DFT results

| crystal | space group | functional | average volume per atom [A^3/atom] | experimental value |
|---|---|---|---|---|
| Ba2Mg2PtZn5 | P4mm, no. 99 | r²SCAN | 23.6 | - |
| Ta4C2N | R-3m, no. 166 | r²SCAN | 12.2 | - |
| K2CdZnF6 | Fm-3m, no. 225 | r²SCAN | 14.9 | - |
| Sc2CuAuSi2 | P3m1, no. 156 | r²SCAN | 16.7 | - |
| LaNbF7 | Pmmn, no. 59 | r²SCAN+rVV10 | 13.7 | - |
| Mn(OH)3 (manganese(III) hydroxide) | P1, no. 1 | r²SCAN+rVV10 | 8.1 | - |
| LaFeTcO6 | P1, no. 1 | r²SCAN | 12.6 | - |
| Ta2Ni9Zn | R-3m, no. 166 | r²SCAN | 11.7 | - |
| Ba5Al5Sn | P-6m2 | r²SCAN | 32.6 | - |
| LuPdGa | P-62m | GGA-PBE | 19.1 | - |
| K2AgP | Cmcm, no. 63 | r²SCAN+rVV10 | 27.4 | volume 28.14 Å³/atom (diffraction) |
| Lu2O2Se (lutetium oxyselenide) | P-3m1, no. 164 | vdW-DF-cx | 16.0 | - |
| YBC3 | Pbam | GGA-PBE | 10.1 | - |
| Rb2KAlF6 | I4/m, no. 87 | GGA-PBE | 17.2 | - |
| Ni2B6O11 | C2, no. 5 | r²SCAN+U | 7.7 | - |
| Tc3Rh | P6_3/mmc, no. 194 | r²SCAN | 14.0 | - |
| Rb2PtSb2 | Cmcm, no. 63 | GGA-PBE | 37.4 | - |
| LiIrTe2 | P-3m1, no. 164 | r²SCAN | 22.1 | - |
| CsAu2Hg2 | I4/mmm, no. 139 | r²SCAN+rVV10 | 27.9 | - |
| B2AsN | I-42d, no. 122 | r²SCAN | 9.3 | - |
| Ba2Hf3O8 | Cmmm, no. 65 | r²SCANh | 14.2 | - |
| BaZnAlF7 | I4mm, no. 107 | r²SCAN+rVV10 | 11.9 | - |
| V2Mn2Fe | P4/nmm, no. 129 | r²SCAN | 13.5 | - |
| Ba2(CN2)Cl2 | C2/m, no. 12 | r²SCAN+rVV10 | 24.4 | - |
| Ba2ThTiO6 | Fm-3m, no. 225 | r²SCAN | 15.5 | - |
| MAB phase manganese aluminum boride | - | r²SCAN | 9.6 | volume 9.35 Å³/atom (diffraction) |
| BiSbF6 | Cm | PBE0 | 16.9 | - |
| Na2CaPbO4 | P2/c, no. 13 | r²SCAN | 13.1 | - |
| Y2WMoN6 | Pc, no. 7 | r²SCAN | 12.1 | - |
| Rb2Na4O3 | P-3m1, no. 164 | r²SCAN+rVV10 | 18.1 | - |
| Ti3Mo | Fm-3m | GGA-PBE | 16.6 | - |
| Cs2CdO2 | Pbcn, no. 60 | r²SCAN+rVV10 | 23.3 | - |